Computed values

Compound  Space group  Case  Method  Remark  Result  lab value
intermetallic MnFe$_{2}$Ni$_{9}$  P$\bar{3}$m1, trigonal  -  SevenNet-l3i5 (machine-learned potential)  -  lowest optical phonon at the zone centre (negative if imaginary) 101.9 cm⁻¹  -
α-Ti  P6$_{3}$/mmc, hexagonal  +1.5% biaxial (0001) strain at constant perpendicular cell length  PET-MAD-S 1.6 (machine-learned potential)  -  lowest optical phonon at the zone centre (negative if imaginary) 118.3 cm⁻¹  -
TiNbCP  R3m, rhombohedral  -  PET-OMat-S (machine-learned potential)  -  lowest optical phonon at the zone centre (negative if imaginary) 199.8 cm⁻¹  -
AuInS2  -  sheet, on the lattice of AuInSe2  PBE  -  lowest optical phonon at the zone centre (negative if imaginary) 24.86 cm⁻¹  -
Se  P3$_{1}$21, trigonal  +1.5% biaxial (0001) strain at constant perpendicular cell length  PBE+D3(BJ)  -  lowest optical phonon at the zone centre (negative if imaginary) 121.2 cm⁻¹  -
Hf3Ta5N8  Pmm2  -  PET-OMat-S (machine-learned potential)  -  lowest optical phonon at the zone centre (negative if imaginary) 84.19 cm⁻¹  -
TaOS  Cmmm, orthorhombic  -  vdW-DF-C09  -  lowest optical phonon at the zone centre (negative if imaginary) 93.11 cm⁻¹  -
InBr (indium bromide)  Cmcm, orthorhombic  uniaxial strain ∥ [100]: +2%, transverse dimensions constant  LDA  -  lowest optical phonon at the zone centre (negative if imaginary) 22.13 cm⁻¹  -
InGaAl2Sb4  P3m1  -3% biaxial strain in the (0001) plane  PET-MAD-S 1.6 (machine-learned potential)  -  lowest optical phonon at the zone centre (negative if imaginary) 30.89 cm⁻¹  -
Cd7S6Se  R3m  -  PET-OMAD-S (machine-learned potential)  -  lowest optical phonon at the zone centre (negative if imaginary) 20.41 cm⁻¹  -
Mg4PI5  P-62m  -  r²SCAN  -  lowest optical phonon at the zone centre (negative if imaginary) -133.3 cm⁻¹  -
WMoSe$_{4}$ (tungsten molybdenum selenide)  P$\bar{6}$m2, hexagonal  +2.4% biaxial (0001) strain at constant perpendicular cell length  PBE+D3(BJ)  -  lowest optical phonon at the zone centre (negative if imaginary) 25.18 cm⁻¹  -
ZnO  P42/mnm  -  PET-OMAD-S (machine-learned potential)  -  lowest optical phonon at the zone centre (negative if imaginary) 50.23 cm⁻¹  -
In$_{2}$SeS  P6$_{3}$mc, hexagonal  under an applied pressure of 1 GPa  PET-OMat-S+D3(BJ) (machine-learned potential)  -  lowest optical phonon at the zone centre (negative if imaginary) 21.87 cm⁻¹  -
SnO (tin oxide)  Pmn2$_{1}$, orthorhombic  (010) biaxial strain, ε = -1%  r2SCAN+rVV10  -  lowest optical phonon at the zone centre (negative if imaginary) 103.1 cm⁻¹  -
hexagonal close-packed Re  -  -  PET-OMAD-S (machine-learned potential)  -  lowest optical phonon at the zone centre (negative if imaginary) 113.8 cm⁻¹  -
HfMo$_{2}$N$_{3}$ (hafnium molybdenum nitride)  C2/m, monoclinic  -  PBEsol  -  lowest optical phonon at the zone centre (negative if imaginary) 129.7 cm⁻¹  -
Li$_{2}$Mg$_{3}$As$_{2}$Te  P4/mmm, tetragonal  -  PET-OMAD-S (machine-learned potential)  -  lowest optical phonon at the zone centre (negative if imaginary) -99.17 cm⁻¹  -
cubic SrF$_{2}$  Fm$\bar{3}$m, cubic  -  SevenNet-0 (machine-learned potential)  -  lowest optical phonon at the zone centre (negative if imaginary) 194.6 cm⁻¹  -
Pb$_{2}$Ga$_{2}$Te$_{5}$ (lead gallium telluride)  Cm, monoclinic  -  SevenNet-l3i5 (machine-learned potential)  -  lowest optical phonon at the zone centre (negative if imaginary) -126.8 cm⁻¹  -
L10 CoPt  P4/mmm, tetragonal  -  SevenNet-0 (machine-learned potential)  -  lowest optical phonon at the zone centre (negative if imaginary) 118.2 cm⁻¹  -
GaAlN$_{2}$ (gallium aluminum nitride)  Pmc2$_{1}$, orthorhombic  -  PBEsol  -  lowest optical phonon at the zone centre (negative if imaginary) 140.1 cm⁻¹; mean electronic relative permittivity 5.163; long-wavelength refractive index (mean over directions) 2.272  Al0.5Ga0.5N (alloy, P63mc): electronic permittivity = 4.4 (film, in the basal plane, infrared ellipsometry)
cassiterite (SnO$_{2}$)  -  -  PBE  -  lowest optical phonon at the zone centre (negative if imaginary) 73.63 cm⁻¹  -
Mg4SSeTe2  P3m1  -  MACE-MPA-0 (machine-learned potential)  -  lowest optical phonon at the zone centre (negative if imaginary) 31.04 cm⁻¹  -
zinc-blende InAs  F$\bar{4}$3m, cubic  (001) biaxial strain, ε = -2%  PBEsol  doubtful: the smearing may have much effect on the result  lowest optical phonon at the zone centre (negative if imaginary) 212.6 cm⁻¹  -
Ag2CuBr3  P-3m1  -  PBEsol  -  lowest optical phonon at the zone centre (negative if imaginary) 19.55 cm⁻¹  -
intermetallic NaHfAl$_{4}$  Pm, monoclinic  -  PET-MAD-S 1.6 (machine-learned potential)  -  lowest optical phonon at the zone centre (negative if imaginary) 70.63 cm⁻¹  -
intermetallic KRbAu$_{2}$  Fm$\bar{3}$m, cubic  (001) biaxial strain, ε = -2.4%  PBEsol+D3  -  lowest optical phonon at the zone centre (negative if imaginary) 52.16 cm⁻¹  -
Ge3P4  P31c  -  r²SCAN  -  lowest optical phonon at the zone centre (negative if imaginary) 60.87 cm⁻¹  -
MoS2  -  sheet, +4% biaxial strain in its plane  PBE  -  lowest optical phonon at the zone centre (negative if imaginary) 261.7 cm⁻¹  -
EuGe2-type CaSi$_{2}$  -  -2.25% biaxial (11$\bar{2}$0) strain at constant perpendicular cell length  LDA  -  lowest optical phonon at the zone centre (negative if imaginary) 204.7 cm⁻¹  -
Sc$_{2}$GeSiO$_{7}$  Cm, monoclinic  -  MACE-MPA-0 (machine-learned potential)  -  lowest optical phonon at the zone centre (negative if imaginary) 91.61 cm⁻¹  -